DFT results

According to r2SCAN, C14 Be2W (P63/mmc) has an e-ph resistivity at 300 K (I ∥ ab) of 42.16 uOhm cm, a phonon-limited electrical resistivity ρc at 300 K of 25.66 uOhm cm, a total EPC strength λ of 0.605 and an electron mean free path λ (300 K) of 6.158 nm. In experiments on it, the electron–phonon coupling constant is 0.44 (polycrystal, by McMillan's formula, McMillan formula with Tc = 1.05 K).
According to LDA, Ta2SiC (P63/mmc) has a V/N of 13.3 Å³/atom.
At the HSE06 level, IrO4Pd (Cmmm) shows a minimum optical phonon frequency ω_min at the Γ point (imaginary modes negative) of 83.33 1/cm.
According to PBEsol, HfIr2Sc (P4/mmm) has a minimum optical phonon frequency ω_min at the Γ point (imaginary modes negative) of 83.28 1/cm, an e-ph resistivity at 300 K (I ∥ ab) of 20.99 uOhm cm, a phonon-limited electrical resistivity ρc at 300 K of 7.158 uOhm cm, a total EPC strength λ of 0.361 and an electron mean free path λ (300 K) of 12.44 nm.
According to vdW-DF3-opt1, ordered Sn0.2Si0.8C (Imm2) (remark: doubtful: it includes the strain energy of another functional's geometry) has a ΔEf of -0.03 eV atom⁻¹.
According to HSE06, Ba2CdSn2Zn (C2/m) has a calculated E_gap of 0.00 eV.
At the BLYP level, CdSiP2 (cadmium silicon phosphide) (I-42d) shows a V/N of 23.1 Å³/atom.
According to AM05, Sr2BiCl (R-3m) (remark: without LO-TO splitting) has a highest-frequency Γ mode without LO–TO splitting of 137 1/cm.
According to r2SCAN, Rb2K3AuO2Te (Pmm2) (remark: without LO-TO splitting) has a highest-frequency Γ mode without LO–TO splitting of 593 1/cm.
According to rigid-ion Morse (force field), GeO2 (germanium dioxide) (Pa-3) has a maximum zone-centre phonon frequency ω_max of the modelled cell of 915.5 1/cm.
According to PET-OMAD-S (machine-learned potential), Ga2PN (P4/mmm) (+2.4% biaxial strain in the (001) plane) has a V/N of 13.7 Å³/atom.
According to r2SCAN, MgS6Sr5 (C2/m) has a static εr of 17.1.
According to SevenNet-0 (machine-learned potential), OsSc2Zn3 (P4/mmm) has an elastic stiffness constant C44 of 30.86 GPa, a Poisson's ratio (Voigt–Reuss–Hill average) of 0.378, a longitudinal sound velocity vl (polycrystalline) of 4.126 km s⁻¹, a S-wave velocity of the polycrystalline material of 1.830 km s⁻¹ and a Debye temperature ΘD from the average sound velocity of 240.3 K.
According to vdW-DF-cx, Ag5CuHf6 (Cmm2) has a near-Fermi-level density of states (DOS, window half-width ≈ 0.4 eV) of 0.519 states/eV per atom.
At the SevenNet-l3i5 (machine-learned potential) level, AgMgO6Se2 (C2/m) shows a minimum optical phonon frequency ω_min at the Γ point (imaginary modes negative) of 78.02 1/cm.
According to optB88-vdW, MoN6W5 (P-62m) has a calculated E_gap of 0.00 eV.